Computed values

Q: What does DFT (PBEsol) give for Sn₃Si₃C₂Ge₄ (space group Pmm2, No. 25) (biaxial ε_∥ = -2%, (100) plane)?
A: The mean atomic volume is 19.5 Å³ per atom.

Experimentally, BaAu2 (P6/mmm) has a volume of 27.44 Å³/atom (diffraction).
Q: What does PET-OMat-S (machine-learned potential) give for BaAu₂ (space group P6/mmm, No. 191)?
A: The mean atomic volume is 29.4 Å³ per atom.

Q: What does DFT (LDA) give for Cs₂Nb₂I₃Br₃ (space group Amm2, No. 38) (biaxial ε_∥ = +0.5%, (001) plane)?
A: The mean atomic volume is 32.5 Å³ per atom.

Task: estimate the DFT (PBEsol) result for RuSi₂ (space group Fm-3m, No. 225).
Answer: mean atomic volume 15.0 Å³ per atom

Q: What does rev-vdW-DF2 give for Sn₅Ge₃O₈ (space group Cm, No. 8) (1.5 GPa)?
A: The mean atomic volume is 16.0 Å³ per atom.

Task: estimate the revPBE result for Hf₃SnO₈ (space group P-4m2, No. 115).
Answer: mean atomic volume 11.8 Å³ per atom

Q: What does DFT (PBEsol) give for ZrHfSiO₆ (space group P222₁, No. 17) (P2221 atomic arrangement with 0% mixed pairs)?
A: The mean atomic volume is 20.7 Å³ per atom.

Q: What does DFT (PBEsol) give for MnFeCo₃Ni₃ (space group P-4m2, No. 115) (biaxial ε_∥ = +1.2%, (001) plane)?
A: The mean atomic volume is 10.7 Å³ per atom.

Task: estimate the DFT (r2SCAN) result for PbGe (space group I-4m2, No. 119).
Answer: mean atomic volume 25.6 Å³ per atom

Task: estimate the DFT (PBE) result for CdZnSSe (space group P3m1, No. 156) (2 GPa).
Answer: mean atomic volume 24.0 Å³ per atom

Measurements on MgGeO3 (C2/c) find a volume of 10.88 Å³/atom (293 K, diffraction).
Task: estimate the SevenNet-l3i5 (machine-learned potential) result for MgGeO₃ (space group R32, No. 155).
Answer: mean atomic volume 10.0 Å³ per atom

Task: estimate the PET-MAD-S 1.6 (machine-learned potential) result for Pb₂Sn₄Se₃Te₃ (space group P2/m, No. 10) (biaxial ε_∥ = -1.2%, (001) plane).
Answer: mean atomic volume 30.5 Å³ per atom

In the lab, Ni3Fe (Pm-3m) shows a volume of 11.14 Å³/atom (diffraction).
Q: What does PET-OMat-S (machine-learned potential) give for awaruite (Ni₃Fe)?
A: The mean atomic volume is 11.0 Å³ per atom.

Q: What does rigid-ion Morse (force field) give for Ca₅Zn₂O₇ (space group C2/m, No. 12)?
A: The mean atomic volume is 12.4 Å³ per atom.

Q: What does DFT (PBEsol) give for FeB-type TiSi (space group Pnma)?
A: The mean atomic volume is 14.5 Å³ per atom.

Q: What does DFT (LDA) give for TiGe₃O₈ (space group Immm, No. 71)?
A: The mean atomic volume is 9.6 Å³ per atom.

Task: estimate the MACE-MPA-0 (machine-learned potential) result for rock-salt BaO (space group Fm-3m).
Answer: mean atomic volume 21.8 Å³ per atom

Task: estimate the rigid-ion Morse (force field) result for Li₄SiO₄ (space group Cmcm, No. 63).
Answer: mean atomic volume 9.2 Å³ per atom

Task: estimate the MACE-MPA-0+D3(BJ) (machine-learned potential) result for SnSSe (space group P21/m).
Answer: mean atomic volume 23.8 Å³ per atom

Q: What does SevenNet-0+D3(BJ) (machine-learned potential) give for Al₄PSb₃ (space group P-4m2, No. 115)?
A: The mean atomic volume is 26.4 Å³ per atom.

In experiments on Ti (P63/mmc), the volume is 17.64 Å³/atom (diffraction).
Q: What does GFN1-xTB (tight binding) give for Ti (space group I4/mmm, No. 139)?
A: The mean atomic volume is 18.6 Å³ per atom.

Task: estimate the PET-OMAD-S (machine-learned potential) result for AlB₅N₄As₂ (space group Cm, No. 8).
Answer: mean atomic volume 12.0 Å³ per atom

Experiment gives BaMnGe (P4/nmm) a volume of 26.93 Å³/atom (diffraction).
Q: What does DFT (PBE) give for BaMnGe (space group P4/nmm, No. 129)?
A: The mean atomic volume is 29.6 Å³ per atom.

Task: estimate the DFT (PBEsol) result for AlNbO₄ (space group I-4m2, No. 119).
Answer: mean atomic volume 11.4 Å³ per atom

Experiment gives Nb (Im-3m) a volume of 18.56 Å³/atom (diffraction).
Task: estimate the PET-OMat-S (machine-learned potential) result for Nb (space group Fm-3m, No. 225).
Answer: mean atomic volume 18.9 Å³ per atom

Experimentally, Li3Pb (Fm-3m) has a volume of 18.69 Å³/atom (diffraction).
Q: What does revPBE+D3(BJ) give for Li3Pb (space group Fm-3m)?
A: The mean atomic volume is 16.6 Å³ per atom.

Q: What does DFT (PBEsol) give for PbBi2TiO6 (space group R3) (-1% biaxial strain in the (0001) plane)?
A: The mean atomic volume is 14.9 Å³ per atom.

When unstrained MnBi (P63/mmc) is measured, the volume is 24.50 Å³/atom (diffraction).
Q: What does rVV10 give for MnBi (space group P63/mmc) (+2.4% biaxial strain in the (0001) plane)?
A: The mean atomic volume is 24.4 Å³ per atom.

Q: What does DFT (PBE) give for Al₂NP (space group P3m1, No. 156) ([1-100] axis strained uniaxially by -2.4%)?
A: The mean atomic volume is 15.1 Å³ per atom.

Q: What does SevenNet-0 (machine-learned potential) give for HfZrGe₂O₈ (space group I-4, No. 82) (biaxial ε_∥ = -0.75%, (001) plane)?
A: The mean atomic volume is 10.6 Å³ per atom.

When NbN (Fm-3m) at ambient pressure is measured, the volume is 10.52 Å³/atom (diffraction).
Task: estimate the DFT (PBE) result for rock-salt NbN (1.5 GPa).
Answer: mean atomic volume 10.7 Å³ per atom

As measured, CdTe (F-43m) has a volume of 34.01 Å³/atom (diffraction).
Task: estimate the MACE-MPA-0 (machine-learned potential) result for CdTe (space group P6₄22, No. 181).
Answer: mean atomic volume 32.2 Å³ per atom